Calculated properties

V3Rh4Pt (Pmma)
functional: r²SCAN
avg. Bader charge (V): 1.12 e
avg. Bader charge (Rh): -0.65 e
avg. Bader charge (Pt): -0.73 e

AgAuTe2S2 (P2/c)
functional: r2SCAN+rVV10
EFG Vzz (Ag): -6.30 ×10²¹ V/m²
EFG asymmetry parameter η at the Ag site: 0.00
EFG Vzz (Te): -62.9 ×10²¹ V/m²
EFG asymmetry parameter η at the Te site: 0.97
EFG Vzz (S): 13.9 ×10²¹ V/m²
EFG asymmetry parameter η at the S site: 1

BaPdCu2Ga4 (R-3m)
functional: r²SCAN
n(Ga 4s) per atom summed over filled states: 1.3
centroid of the occupied Ga 4s PDOS (EF = 0): -6.28 eV
n(Ga 4p) per atom summed over filled states: 2.4
centroid of the occupied Ga 4p PDOS (EF = 0): -3.34 eV

Ce8VS17 (C2/m)
functional: r²SCAN
cell volume per atom: 22.6 A^3/atom

Na2Ti3O7-type lithium trititanate
functional: r²SCAN
energy separation between the two highest valence bands: 0.00 eV

Ba6SrZr(BO3)6 (R-3)
functional: r2SCAN shifted to the HSE06 gap
n∞: 1.75
electronic part of the relative permittivity (εel): 3.06
refractive index at 589 nm: 1.77
long-wavelength Δn: 0.007
589 nm birefringence: 0.007
Abbe's number: 54

Ca2RhAg (P4/mmm)
functional: r²SCAN
bulk resistivity times mean free path along the axis where the product is largest: 23.9 ×10⁻¹⁶ Ω m²

cerium(III) oxychloride (P4/nmm)
functional: r2SCAN+U
elastic stiffness C11: 144 GPa
elastic stiffness C12: 52.5 GPa
elastic stiffness C13: 55.5 GPa
elastic stiffness C33: 93.2 GPa
elastic stiffness C44: 34.0 GPa
elastic stiffness C66: 60.4 GPa

K(NH3)2NH2 (C222_1)
functional: r2SCAN+rVV10 shifted to the HSE06 gap
optical absorption edge at 1 μm⁻¹ (direct transitions only): 4.07 eV
calculated onset–gap separation (E_onset − E_gap): 0.06 eV
optical absorption edge at 10 μm⁻¹ (direct transitions only): 6.55 eV
α_dir(589 nm): 0.00 per μm
theoretical maximum power conversion efficiency of a 0.5 μm thick solar cell from direct absorption: 0.0 %

Sc2SbSe (R-3m)
functional: r²SCAN
Fermi-level DOS including spin-orbit effects: 0.49 per eV per atom

Ti7Ga2 (P-3m1)
functional: r²SCAN
calculated band-gap energy: 0.00 eV

ErAu3 (Pmmn)
functional: r²SCAN
cell volume per atom: 19.3 A^3/atom

RbTbSnBr6 (P312)
functional: r2SCAN+rVV10
distance between the nearest terbium and bromine atoms: 2.81 Å
distance between the nearest tin and bromine atoms: 2.96 Å
distance between the nearest rubidium and bromine atoms: 3.37 Å

Ru2ZrGe (Fm-3m)
functional: r²SCAN
conduction-band effective mass: 0.74 m_0

La4RuTe3 (P2/c)
functional: HSE06
calculated band-gap energy: 0.00 eV

Li2PuAsN (I4/mcm)
functional: r²SCAN
calculated band-gap energy: 0.38 eV

cadmium monosulfide (P4_2/mnm)
functional: r2SCAN+rVV10
mass per unit volume: 4.57 g/cm³
measured: CdS (P63mc): density = 4.84 g/cm³ (300 K)

NaTlI2 (R-3m)
functional: r2SCAN+rVV10
mh (∥ ab): 1.1 m_0
effective mass of holes in the c direction: 0.37 m_0

AcFe3(BO3)4 (R32)
functional: r2SCAN+U
net magnetization: 0.00 μB/atom

Zr5C3N2 (R-3m)
functional: r²SCAN
elastic stiffness C11: 486 GPa
elastic stiffness C12: 121 GPa
elastic stiffness C13: 126 GPa
elastic stiffness C33: 471 GPa
elastic stiffness C44: 184 GPa
elastic stiffness C14: 7.8 GPa

titanium trisulphide (Cmcm)
functional: GW (G0W0 from r2SCAN)
calculated band-gap energy: 1.04 eV
measured: TiS3 (P21/m): optical gap = 1.0 eV (rounded literature value)

In4AsSe3 (I4/mmm)
functional: r2SCAN+rVV10
reflectance at 450 nm: 42 %
reflectance at 550 nm: 28 %
reflectance at 633 nm: 17 %
reflectance at 650 nm: 18 %

SrRhCuSi2 (I-4m2)
functional: r²SCAN
interband ε2 at 3 eV: 8.5
interband ε2 at 5 eV: 6.2

Nb3IrN (Cmcm)
functional: r²SCAN
EFG Vzz (N): 0.60 ×10²¹ V/m²
EFG asymmetry parameter η at the N site: 0.67
abs(CQ) for N: 0.296 MHz
N NQR frequency ν_NQR (highest line): 0.271 MHz